Q: What does PBEsol give for LaPdMnGe$_{2}$ (#119) (+2% biaxial strain in the (110) plane, other dimensions held) (remark: without LO-TO splitting)?
A: The highest optical phonon frequency at Γ is 220 1/cm.

Task: estimate the CAM-B3LYP result for Sn$_{2}$TiO$_{4}$ (#164) (remark: without LO-TO splitting).
Answer: highest optical phonon frequency at Γ 745 1/cm

Task: estimate the HSE06 result for Sr$_{2}$Bi$_{2}$O$_{2}$Te$_{3}$ (#12) (remark: without LO-TO splitting).
Answer: highest optical phonon frequency at Γ 524 1/cm

Task: estimate the PBEsol result for Sr$_{2}$MnO$_{2}$Cl$_{2}$ (#139) (remark: without LO-TO splitting).
Answer: highest optical phonon frequency at Γ 510 1/cm

Task: estimate the r²SCAN result for BaPtGe$_{3}$ (#107) (remark: without LO-TO splitting).
Answer: highest optical phonon frequency at Γ 204 1/cm

Q: What does MACE-MPA-0 (machine-learned potential) give for Na2ScO6Br (R-3) (on the lattice of Na2ScO6I) (remark: without LO-TO splitting)?
A: The highest optical phonon frequency at Γ is 624 1/cm.

Q: What does r2SCAN+rVV10 give for Zr$_{3}$S$_{2}$SeTe$_{3}$ (#146) (remark: without LO-TO splitting)?
A: The highest optical phonon frequency at Γ is 288 1/cm.

Q: What does r²SCAN give for Ti$_{2}$PtNiGe$_{2}$ (#160) (-1% uniaxial strain along [0001]) (remark: without LO-TO splitting)?
A: The highest optical phonon frequency at Γ is 302 1/cm.

Task: estimate the r²SCAN result for Cd3PClI2 (Pm) (remark: without LO-TO splitting).
Answer: highest optical phonon frequency at Γ 339 1/cm

Task: estimate the PBEsol result for Pd6Te3Se (R3) (remark: without LO-TO splitting).
Answer: highest optical phonon frequency at Γ 212 1/cm

Task: estimate the PET-MAD-S 1.6+D3(BJ) (machine-learned potential) result for FrGaS2 (C2/c) (remark: without LO-TO splitting).
Answer: highest optical phonon frequency at Γ 385 1/cm

Task: estimate the r²SCAN result for Ga$_{4}$AlSb$_{5}$ (#44) (+2.25% shear strain between [001] and [010]) (remark: without LO-TO splitting).
Answer: highest optical phonon frequency at Γ 319 1/cm

Task: estimate the PBEsol result for Au$_{2}$ZnSiS$_{4}$ (#121) (remark: without LO-TO splitting).
Answer: highest optical phonon frequency at Γ 479 1/cm

Task: estimate the PBEsol result for ZrRhPdCu (#47) (remark: without LO-TO splitting).
Answer: highest optical phonon frequency at Γ 221 1/cm

Q: What does PET-MAD-S 1.6 (machine-learned potential) give for CaF2-type PtAl$_{2}$ (remark: without LO-TO splitting)?
A: The highest optical phonon frequency at Γ is 285 1/cm.

Task: estimate the PBEsol result for LiZn$_{2}$ScO$_{4}$ (#121) (remark: without LO-TO splitting).
Answer: highest optical phonon frequency at Γ 609 1/cm

Task: estimate the PBEsol result for ilmenite-type CdSnO$_{3}$ (+2.4% biaxial strain in the (10-10) plane) (remark: without LO-TO splitting).
Answer: highest optical phonon frequency at Γ 581 1/cm

Task: estimate the PBEsol result for CaPdAl$_{6}$ (#123) (-0.8% biaxial strain in the (001) plane) (remark: without LO-TO splitting).
Answer: highest optical phonon frequency at Γ 401 1/cm

Q: What does rVV10 give for 2H-MoTe2 (P63/mmc) (remark: without LO-TO splitting)?
A: The highest optical phonon frequency at Γ is 272 1/cm.
As measured, MoTe2 (P63/mmc) has a highest zone-centre phonon of 290 cm⁻¹ (micro-Raman).

Q: What does r²SCAN give for Mg3CdTeS3 (R3m) (+1% uniaxial strain along [11-20]) (remark: without LO-TO splitting)?
A: The highest optical phonon frequency at Γ is 318 1/cm.

Task: estimate the r2SCAN+D3(BJ) result for BiAs$_{3}$S$_{2}$Te$_{4}$ (#160) (remark: without LO-TO splitting).
Answer: highest optical phonon frequency at Γ 246 1/cm

Q: What does PBEsol give for ThCr2Si2-type SrRh$_{2}$As$_{2}$ (+3.6% uniaxial strain along [001]) (remark: without LO-TO splitting)?
A: The highest optical phonon frequency at Γ is 257 1/cm.

Q: What does HSE06 give for WO$_{2}$ (#225) (-1% biaxial strain in the (001) plane) (remark: without LO-TO splitting)?
A: The highest optical phonon frequency at Γ is 580 1/cm.

Task: estimate the B3LYP result for MgY$_{2}$F$_{8}$ (#12) (remark: without LO-TO splitting).
Answer: highest optical phonon frequency at Γ 591 1/cm